Computed values

| crystal | symmetry | functional | result | measured |
|---|---|---|---|---|
| Na3Zr2Sn2N5 | P3m1 | HSE06 | theoretical least direct gap 1.84 eV | - |
| Ba2Cu2MnO2Te2 | I4/mmm | r2SCAN | theoretical least direct gap 1.41 eV | - |
| Ba2Sn | Fm-3m | HSE06 | theoretical least direct gap 0.50 eV | - |
| BaMg2Te3 | Cmcm | HSE06 | theoretical least direct gap 2.29 eV | - |
| LaAuO3 | C2/m | HSE06 | theoretical least direct gap 3.55 eV | - |
| SrCuSeF | P4/nmm | HSEsol | theoretical least direct gap 2.49 eV; density 5.86 g/cm³; energy above competing phases -35 meV/atom | SrCuSeF (P4/nmm): band gap = 2.8 eV (film, UV-vis-NIR optical transmission) |
| RaCaSn | P4/nmm | HSE06 | theoretical least direct gap 0.69 eV | - |
| Co3CrI8 | C2/c | r²SCAN+U+rVV10 | theoretical least direct gap 0.72 eV | - |
| NiMn2VO6 | P1 | r²SCAN+rVV10 | theoretical least direct gap 0.15 eV | - |
| SrCaPb | P-62m | HSE06 | theoretical least direct gap 0.14 eV | - |
| LiMgVO4 | Cmcm | HSE06 | theoretical least direct gap 5.20 eV | band gap = 3.43 eV (powder, UV-Vis diffuse reflectance) |
| LiLuO2 | Pnma | HSE06 | theoretical least direct gap 6.14 eV; density 7.56 g/cm³; energy above competing phases -23 meV/atom | - |